Computed values

CdCr2VO6 (R3)
functional: HSE06
maximum local spin moment: 2.913 μ_B

LuTiNO2 (Imma)
functional: WC
remark: doubtful: it includes the strain energy of another functional's geometry
formation enthalpy: -2.6 eV/atom

Ti2GaN (P6_3/mmc), ε_[1-100] = +0.8%, uniaxial
functional: HSE06
average volume per atom: 13 A^3/atom

VWMn4 (P-3m1), on the lattice of NbWMn4
functional: MACE-MPA-0 (machine-learned potential)
GH: 72.83 GPa
aggregate Young's modulus Y (VRH): 189.3 GPa
elastic stiffness c11: 253.0 GPa
elastic stiffness c12: 110.7 GPa
elastic stiffness c13: 105.3 GPa
elastic stiffness c33: 269.6 GPa

LaNiO3 (R-3c)
functional: SevenNet-0 (machine-learned potential)
average volume per atom: 12 A^3/atom
expt.: volume 11.25 Å³/atom (diffraction)

HfMnPd6 (P4/mmm)
functional: GGA-PBEsol
magnetic moment: 0.5 μB per atom

MgPbMo2O8 (I-4)
functional: r²SCAN
me*: 1.50 mₑ

CsCl-type plutonium monosulfide
functional: LDA
formation enthalpy: -1.6 eV/atom
expt.: PuS (Fm-3m): formation enthalpy -105 kcal/mol (298 K)

NbCo4Mo5 (P4/mmm)
functional: PET-OMat-S (machine-learned potential)
remark: doubtful: it relaxed to a cell whose proportions differ from the given one's by over 8%
formation enthalpy: 0.2 eV/atom

Pb3Zn3S2Se4 (P3m1)
functional: PET-MAD-S 1.6 (machine-learned potential)
remark: without LO-TO splitting
ω_max(Γ): 297 cm⁻¹

Ta4Pt5Pd (P4/mmm), under uniaxial strain of +4.5% in the [100] direction, other dimensions fixed
functional: r²SCAN
remark: doubtful
E_strained − E_unstrained: 34.59 meV per atom

Ta3Nb2Pt (Cmmm)
functional: r²SCAN
average volume per atom: 17 A^3/atom

Co2OS (I-42d)
functional: PET-MAD-S 1.6 (machine-learned potential)
remark: not the ground state; doubtful: it relaxed to a cell whose proportions differ from the given one's by over 8%; without LO-TO splitting
ω_max(Γ): 522 cm⁻¹

nitronium nitrate (dinitrogen pentoxide), under an applied pressure of 2 GPa
functional: GW (G0W0@HSE06)
calculated energy gap: 6.0 eV

VS3 (P-1), strained +3% in shear between [100] and [010]
functional: r²SCAN+D3(BJ)
magnetic moment: 0.0 μB per atom

Rb2CaHgF6 (Fm-3m)
functional: HSE06
calculated lowest direct bandgap: 5.610 eV
orientationally averaged effective hole mass (harmonic average): 1.621 mₑ

Co3Pb (Cmcm)
functional: HSE06
remark: doubtful
formation enthalpy: 0.1 eV/atom

SrNb2O6 (strontium metaniobate) (P-31m)
functional: HSE06
remark: doubtful
orientationally averaged effective hole mass (harmonic average): 1.281 mₑ

La2PtAs2 (P6_3/mmc)
functional: PET-OMAD-S (machine-learned potential)
lowest optical-branch frequency at the BZ center (negative for an imaginary mode): -28.47 cm⁻¹

cubic Laves phase ScNi2
functional: GGA-PBEsol
VRH Poisson's ratio: 0.305
polycrystalline longitudinal elastic wave velocity vl: 6.108 km s⁻¹
transverse wave speed cT in a polycrystalline solid: 3.235 km s⁻¹
Debye temperature ΘD from the average sound velocity: 455.8 K

RbLaSe2 (R-3m)
functional: PBEsol+D3
elastic stiffness c13: 23.67 GPa
elastic stiffness c33: 59.81 GPa
elastic stiffness c44: 23.27 GPa
VRH Poisson's ratio: 0.260
polycrystalline longitudinal elastic wave velocity vl: 3.658 km s⁻¹
transverse wave speed cT in a polycrystalline solid: 2.082 km s⁻¹

W2RuPt (P4/mmm)
functional: GGA-PBEsol
elastic stiffness c33: 554.5 GPa
elastic stiffness c44: 225.5 GPa
VRH Poisson's ratio: 0.269
polycrystalline longitudinal elastic wave velocity vl: 5.572 km s⁻¹
transverse wave speed cT in a polycrystalline solid: 3.131 km s⁻¹
Debye temperature ΘD from the average sound velocity: 422.8 K

Sc2ZrTaN4 (P2/m), +1.5% uniaxial strain along [001]
functional: LDA
DOS within ~0.2 eV of EF: 0.280 states/eV per atom

Mg2Zn3S2O3 (P1)
functional: CAM-B3LYP
calculated energy gap: 5.8 eV

Ge4Zn2O4Br3Cl (P1), under an applied pressure of 4 GPa
functional: evGW0@r²SCAN
calculated lowest direct bandgap: 3.403 eV

MnCu2TeO6 (R3)
functional: mBEEF
magnetic moment: 0.3 μB per atom

PdInSn (R3m), in the AgInSn lattice
functional: PBEsol+DMFT
calculated energy gap: 0.0 eV

PtAu5 (C2/m)
functional: GGA-PBEsol
average volume per atom: 17 A^3/atom

In3Al2Sb4As (Imm2)
functional: PET-OMat-S (machine-learned potential)
formation enthalpy: -0.1 eV/atom

CsPdO6Br (P312)
functional: DD-r²SCANH
calculated energy gap: 3.9 eV

Y8C2BiPb3 (Amm2), (001) biaxial strain, ε = -0.8%
functional: GGA-PBEsol
calculated energy gap: 0.0 eV

Al2In4SbPAs4 (Cm)
functional: GGA-PBEsol
remark: without LO-TO splitting
ω_max(Γ): 385 cm⁻¹